Calculations on the (1 0 0) face of TiWO5 [Pmn2_1] (9.5 Å slab) with revPBE (remark: doubtful: it includes the strain energy of another functional's geometry) yield an E_surf of 0.58 J/m².

Calculations on the (1 1 0) face of bcc Fe (5.9 Å slab) with PBE yield a density of states N(E) averaged over approximately E_F ± 0.2 eV of 1.087 states/eV per atom, a spin polarisation near the Fermi level of -27.44 % and a maximum atom-resolved spin moment of 2.579 μ_B.

Experimentally, bulk SiO2 (P42/mnm) has an optical gap of 8.75 eV (single crystal, 290 K, optical absorption threshold). Calculations on the (1 0 0) face of low cristobalite (SiO2) (10.1 Å slab) with PBE yield a calculated smallest direct gap of 2.412 eV.

Calculations on Sb_{Se} in Se [P3_121] (site fraction 1/27) with PET-OMAD-S+D3(BJ) (machine-learned potential) yield a substitution energy of 0.02 eV.

Calculations on Al_{Ge} in Ti3VSi2Ge2 [Pmmm] (25% Al-doped, at a (001) biaxial strain of -1.6% (ordered structure's axes)) with PBE yield a unit-cell parameter a of 3.532 angstrom, a cell length b of 4.399 angstrom, a c of 7.697 angstrom, an average nearest-neighbor distance at the 12-coordinate dopant site of 2.788 angstrom and a ΔV/V (per-atom volumes) of 0.809 %.

With LDA, we obtain for V_{N}^{0} (site 3 of 4) in Ta3Nb5N8 [Pm] (32-site supercell, all Δμ = 0 relative to the elemental phases) (remark: doubtful: it includes the strain energy of another functional's geometry) a formation energy of 4.12 eV.

Calculations on V_{O}^{0} (3-fold site) in Ba2LaNbO6 [C2/m] (30-atom simulation cell) with PBE (remark: doubtful: the moment doesn't fit the electron count, so bands are partly filled on this k-mesh) yield a net μ_spin per cell of 0.695 μ_B and a maximum atom-resolved spin moment of 0.065 μ_B.

With PBE+D3(BJ), we obtain for a sheet of In2SeS [P3m1] (1 layer) (remark: doubtful) a CBM depth below vacuum of 4.54 eV.